| formula | space group | case | functional | remark | volume [A^3/atom] | observed |
|---|---|---|---|---|---|---|
| MgWRh2 | P4/mmm | +3% biaxial strain in the (100) plane | PET-OMAD-S (machine-learned potential) | - | 15.3 | - |
| AlNiTi4 | I422 | - | DFT (LDA) | - | 15.0 | - |
| I6MnPb2 | P-31m | - | DFT (LDA) | - | 36.9 | - |
| Cd3Mg2S5 | Imm2 | +2% equibiaxial strain in (100) | r2SCAN+D3(BJ)-ATM | - | 24.5 | - |
| BeS2Zn | P-4m2 | - | DFT (r2SCAN) | - | 16.9 | - |
| trirutile O6Ta2Zn | - | -3% [001] uniaxial strain | DFT (PBEsol) | - | 11.3 | unstrained O6Ta2Zn (Pbcn): volume 11.32 Å³/atom (diffraction) |
| Cd2InKSe4 | I-42m | - | MACE-MPA-0 (machine-learned potential) | - | 32.7 | - |
| AuIn2Sn2Sb | R-3m | - | DFT (r2SCAN) | - | 25.7 | - |
| IrMg2Si2 | P4/mbm | - | DFT (r2SCAN) | - | 16.1 | - |
| InGaS2 | R3m | - | r2SCAN+D3(BJ) | - | 23.8 | - |
| Hg3SeTe5Zn3 | Pmm2 | - | Stillinger-Weber (force field) | - | 30.0 | - |
| CuMo3 | Pm-3n | - | hybrid DFT (HSE06) | - | 14.5 | - |
| Ag2AlGaTe6Zn2 | P1 | - | DFT (PBEsol) | - | 29.2 | - |
| BaSrAg2P2 | P-3m1 | -3.6% biaxial strain in the (0001) plane | PBEsol+SOC | - | 22.8 | - |
| Ca3GaO | Pm-3m | -0.8% equibiaxial strain in (001) | MACE-MPA-0 (machine-learned potential) | - | 22.1 | - |
| GeTi | P6_3/mmc | - | PET-OMAD-S (machine-learned potential) | - | 17.4 | - |
| Cu2Bi2O2SSe | P4mm | - | HSE06+D3(BJ) | - | 15.8 | - |
| Se2Si | Ibam | - | r2SCAN+rVV10 | doubtful: it relaxed to a cell whose proportions differ from the given one's by over 8% | 28.0 | volume 28.25 Å³/atom (diffraction) |
| M'-O4TaY | - | -1% equibiaxial strain in (100) | DFT (PBEsol) | - | 11.9 | unstrained O4TaY (P2/c): volume 12.22 Å³/atom (diffraction) |
| BaLa2Mg3 | P4/mmm | - | AM05 | - | 32.8 | - |
| Sc2CuGa3 | Pmm2 | - | DFT (r2SCAN) | - | 17.0 | - |
| HgSnSTe | C2/m | - | DFT (PBEsol) | - | 25.3 | - |
| InLaSb2Te6 | Imm2 | - | SG4 | - | 31.6 | - |
| B2 AlFe | - | - | DFT (PBEsol) | - | 11.5 | volume 12.32 Å³/atom (diffraction) |
| Co2FePd | P4mm | - | DFT (PBEsol) | - | 11.8 | - |
| Ga2Se5 | I4/m | - | PET-MAD-S 1.6+D3(BJ) (machine-learned potential) | - | 24.3 | - |
| AuBaGa2Zn | Imm2 | - | r2SCAN+SOC | - | 22.3 | - |
| FePd2Cu | P4/mmm | -1.5% uniaxial strain along [001] | HISS | doubtful: it relaxed to a cell whose proportions differ from the given one's by over 8% | 14.3 | - |
| CdCu2HfS2Se2 | Fmm2 | - | HISS | - | 23.0 | - |
| AgAu2BaZn2 | P-3m1 | - | MACE-MPA-0 (machine-learned potential) | - | 22.9 | - |
| Al8CdMgSr2 | Immm | - | hybrid DFT (HSE06) | - | 22.5 | - |
| C2Nb2TaTi | P3m1 | - | DFT (r2SCAN) | - | 13.8 | - |